RhIn2 intermetallic (space group Fm-3m), in the unit cell of AuIn2 by BEEF-vdW => lowest optical phonon frequency at Γ (imaginary shown as negative) 79.16 1/cm
SrNbNO2 (space group P4mm), +3% shear strain between [100] and [001] by r²SCAN => lowest optical phonon frequency at Γ (imaginary shown as negative) 138.3 1/cm, mean clamped-ion dielectric constant 4.944, zero-frequency electronic refractive index (directional average) 2.224
CaCuTeF (space group P4/nmm) by LAK => calculated E_g^dir 2.324 eV
VGeS4 (space group I41md) by MACE-MPA-0 (machine-learned potential) => Θ_D (elastic) 334.1 K
cubic perovskite CaSnO3 by rigid-ion Morse (force field) => average volume per atom 12.9 Å^3/atom [measured: volume 10.97 Å³/atom (diffraction)]
SnGe12Si3 (space group P3m1), +3% (0001) biaxial strain, out-of-plane dimension fixed by r²SCAN => mean distance to the closest neighbouring atom 2.473 Å, shortest Si–neighbor distance in the first coordination shell 2.412 Å, longest Si bond length in the first coordination shell 2.502 Å
barium lanthanum silver antimonide BaLaAg2Sb2 (space group P-3m1), in the unit cell of BaLaPd2Sb2 by HSE => density of states within about 0.2 eV of the Fermi energy 0.420 states/eV per atom
Nd2AuZnSi2 (space group P-6m2), at 6 GPa by optB88-vdW+U+SOC => magnetic moment 1.11 μB per atom